| compound | symmetry | system | functional | remark | result | lab value |
|---|---|---|---|---|---|---|
| cubic Co7Ga6Ge2 | Fd-3m | - | PBE | - | net magnetization 0.04 μB per atom | - |
| LaYRu6Sn4 | P6/mmm | - | MACE-MPA-0 (machine-learned potential) | - | average volume per atom 19.8 Å^3/atom | - |
| In10GaSn | C2 | -1.2% biaxial strain in the (001) plane | PBE | - | cell parameter a 11.40 angstrom; lattice constant b 5.688 angstrom; unit-cell edge length c 10.37 angstrom; mass per unit volume 6.909 g/cm^3; mean NN distance 3.283 angstrom; minimum first-shell coordination distance d_min of Ga 3.257 angstrom | - |
| monoclinic GeIn2O8Zn3 | Cm | - | SevenNet-0 (machine-learned potential) | - | average volume per atom 12.3 Å^3/atom | - |
| SrFe2Al2O6 | I4cm | - | r2SCAN | - | net magnetization 0.00 μB per atom | - |
| NaSbO3 | Pm-3m | - | r2SCAN | - | formation energy -1.66 eV/atom | - |
| 3R-AlCuO2 | - | +1.2% biaxial strain in the (0001) plane | PET-OMAD-S (machine-learned potential) | - | strain energy 2.956 meV/atom; average in-plane stress (tensile positive) 3.888 GPa | - |
| orthorhombic O6Sb2W | Aea2 | +4.5% biaxial strain in the (010) plane | rSCAN | doubtful | theoretical Eg 2.10 eV | O6Sb2W (P-1): band gap = 2.42 eV (nanostructure, UV-vis absorption edge of a suspension) |